DFT results

CaO2 (space group Pa-3); HSE06 hybrid DFT (remark: doubtful); electron effective mass m*: 2.59 m_e
AlGa2As3 (space group I-4m2, #119), (001) in-plane biaxial strain of +2.4%; DFT (PBEsol) (remark: without LO-TO splitting); highest optical phonon frequency at Γ: 358 1/cm
Pd6MnZr (space group P4/mmm, #123); r2SCAN meta-GGA; transverse acoustic velocity vT in polycrystalline form: 2.510 km/s; Debye temperature from elastic constants: 336.2 K
Magnéli phase V8O15, ε_[010] = +2.25%, uniaxial; r²SCAN+D3(BJ); net magnetization: 0.43 μB/atom
Sr2LuBiO6 (space group C2/m), -1.6% biaxial strain in the (010) plane; PET-OMat-S (machine-learned potential); energy relative to the unstrained structure: 6.370 meV/atom; half-trace of the in-plane stress tensor (compression negative): -4.381 GPa
NbHf3O8 (space group Cmmm, #65), uniaxially strained by +2% along [001], zero transverse strain; r2SCAN meta-GGA (remark: doubtful: a missing or small moment may come from starting with too little spin, or none); calculated bandgap: 0.00 eV
Bi3O4I (space group P4/mmm); LAK; hole effective mass (harmonic mean over directions): 0.791 m_e
Ga2ScN3 (space group Amm2, #38), lattice parameters set to ScAl2N3 values; r2SCAN meta-GGA; calculated minimum direct band gap: 1.673 eV
PbO (space group P63mc); rev-vdW-DF2; mean atomic volume: 19.7 Å^3/atom; vs expt.: PbO (P4/nmm): volume = 19.64 Å³/atom (diffraction)
Co3SmB2 (space group P6/mmm, #191); OFR2 (remark: doubtful); mean atomic volume: 10.7 Å^3/atom; vs expt.: volume = 11.29 Å³/atom (diffraction)
Ge6Si3C (space group R3m), +2.4% biaxial strain in the (0001) plane, other dimensions held; GFN1-xTB (tight binding); electronic density of states near the Fermi level (within about 0.2 eV): 0.095 states/eV per atom
AuCs2P (space group Cmcm, #63); HSE06 hybrid DFT; calculated bandgap: 1.40 eV
TiAl2 (space group I41/amd), -1.5% biaxial strain in the (001) plane; EAM (force field); mean atomic volume: 16.4 Å^3/atom; vs expt.: unstrained TiAl2 (Cmmm): volume = 16.09 Å³/atom (diffraction)
HgCuCs4As2 (space group C2/m, #12); r2SCAN meta-GGA; mean distance between the mercury site and the 2 closest atoms: 2.596 Å
AgEuTeF (space group P4/nmm, #129); B3PW91; net magnetization: 1.75 μB/atom
Co4MoTi5 (space group P4/mmm, #123); DFT (PBEsol); electronic density of states near the Fermi level (within about 0.2 eV): 1.020 states/eV per atom